Calculated properties

Formula	Space group	System	Functional	Remark	Volume per atom [Å3/atom]	measured
Co5Ga6	Immm, #71	uniaxial strain ∥ [100]: -1%	PET-OMat-S (machine-learned potential)	-	13	-
VFeCoGa	F-43m	-	r²SCAN	doubtful	12	-
AlCu4	R-3m, #166	-	MACE-MPA-0 (machine-learned potential)	-	13	-
C8H7ClO2Ru	P-1, #2	under an applied pressure of 2 GPa	HSE06+D3	-	10	-
AlIrLi2	I4/mmm, #139	-	r²SCAN	-	14	-
Kr	Fm-3m	at 2 GPa	HSE06+D3	-	38	-
BaCa2Sn	Cmcm, #63	(001) biaxial strain, ε = +0.8%	HSE06	-	41	-
B2 IrAl	Pm-3m	at 4 GPa	PBEsol	-	13	-
Ni6CuAgAl4	I4/mmm	-	PET-OMat-S (machine-learned potential)	-	12	-
ordered Zn0.5Cd0.5CsF3	P4/mmm, #123	under an applied pressure of 3 GPa	vdW-DF-cx	-	16	-
B19 PtTi	Pmma, #51	uniaxial strain ∥ [010]: +3%	SG4	-	15	unstrained PtTi (Pm-3m): volume = 16.26 Å³/atom (diffraction)
La2Pt8P	Amm2	-	PET-OMAD-S (machine-learned potential)	-	18	-
CoGe2Ni3	P4mm, #99	(001) biaxial strain, ε = +0.8%	r²SCAN	-	12	-
Cl6Mg2Pb	P-31m, #162	-	r²SCAN	-	25	-
C2Hf3NbSi2	P3m1, #156	-	r²SCAN	-	15	-
BeSe2	Pnnm, #58	under an applied pressure of 2 GPa	HSE06	-	17	-
AuBi2Cs3K2	R-3m, #166	-	PET-OMat-S (machine-learned potential)	-	45	-
NiP3Si2	Cm, #8	chemically ordered, Cm	MACE-MPA-0 (machine-learned potential)	-	17	-
C8H12S4	P-1	at 1 GPa	rVV10	-	10	-
PtPdNi3	Imm2	-	EAM (force field)	-	12	-
NTe	Cmcm, #63	-	r2SCAN+rVV10	-	19	-
IrTa2	I4/mmm, #139	uniaxial strain ∥ [001]: +2%	r²SCAN	-	17	-
Cu2SrSnSe4	I-42m	-	PET-MAD-S 1.6 (machine-learned potential)	-	25	-
Ba2ScC4	I4/mmm	-	TM	-	20	-
IrV11	Immm, #71	-	r²SCAN	-	13	-
PbS5Sn4	R-3m, #166	uniaxial strain ∥ [0001]: -1.2%	PET-OMat-S (machine-learned potential)	-	25	-
InLaS2	R-3m, #166	-	TM	-	28	-
O2S	Aea2, #41	under an applied pressure of 0.5 GPa	HSE06+D3	-	18	O2S (Aea2) at ambient pressure: volume = 18.45 Å³/atom (143 K, diffraction)
PbTaNbO6	P1	-	SevenNet-l3i5 (machine-learned potential)	-	15	-
ordered Hg0.75Zn0.25S0.25Te0.75	R3m, #160	-	PET-OMat-S (machine-learned potential)	-	32	-
PbFCl-type ClGdO	-	uniaxial strain ∥ [001]: -1.5%	r²SCAN	-	17	-
cubic perovskite F3NiTl	Pm-3m, #221	-	HSE06	not the ground state	14	-